compound & symmetry & theory & volume [Å³ per atom] & experiment \\
\hline
Mn2 Ti1 & P6$_{3}$/mmc, #194 & r2SCAN & 14.2 & volume 13.38 Å³/atom (diffraction) \\
Ni3 Sb2 Te2 & Cm, #8 & r²SCAN+rVV10 & 19.6 & - \\
Co2 Si2 Y1 & I4/mmm, #139 & r²SCAN+rVV10 & 14.3 & - \\
Lu1 O9 P3 & Cc, #9 & r2SCAN & 14.3 & Lu1 O9 P3 (R-3): volume 14.67 Å³/atom (100 K, diffraction) \\
MgZnTe2 & Pmn21 & r²SCAN+rVV10 & 30.7 & - \\
Ga2 Mg7 Pd2 & C2/m, #12 & r2SCAN & 18.4 & - \\
As1 Cs1 O6 Te1 & P312, #149 & HSE06 & 16.7 & - \\
K3 Nb4 O12 Sr1 & Im$\bar{3}$m, #229 & r2SCAN & 12.8 & - \\
scheelite-type ThGeO$_{4}$ & - & r²SCAN+rVV10 & 12.7 & ThGeO4 (I41/amd): volume 14.24 Å³/atom (diffraction) \\
Ca9 O2 Sn3 & P$\bar{3}$m1, #164 & r2SCAN & 24.9 & - \\
Al6 C3 N2 & R$\bar{3}$m, #166 & HSE06 & 11.2 & volume 11.08 Å³/atom (diffraction) \\
Nb5Rh & C2/m & r2SCAN & 17.2 & - \\
Ga1 Si1 Ta4 & P4/mcc, #124 & r2SCAN & 16.4 & - \\
Cu2 O5 Sr2 & Pbam, #55 & r2SCAN & 12.3 & - \\
Cu1 O2 Tm1 & R$\bar{3}$m, #166 & HSE06 & 14.7 & - \\
changchengite (BiIrS) & - & r²SCAN+rVV10 & 19.5 & - \\
CoCu3Al6 & P3m1 & r2SCAN & 14.2 & - \\
C3 Mo2 Sm2 & C2/m, #12 & r2SCAN & 15.6 & - \\
Ag4 Ba1 Ge2 & R$\bar{3}$m, #166 & r2SCAN & 22.2 & - \\
telluropalladinite (Pd$_{9}$Te$_{4}$) & - & r2SCAN & 18.2 & volume 17.66 Å³/atom (diffraction) \\
Cr1 O4 Ta1 & I4$_{1}$md, #109 & r²SCAN+U & 10.9 & - \\
As4 Pd7 Pr3 & C2/m, #12 & r2SCAN & 18.8 & - \\
Sb1 Se7 Sn4 & P$\bar{3}$m1, #164 & r²SCAN+rVV10 & 26.4 & - \\
K5 Te3 & I4/m, #87 & r²SCAN+rVV10 & 37.0 & volume 37.56 Å³/atom (diffraction) \\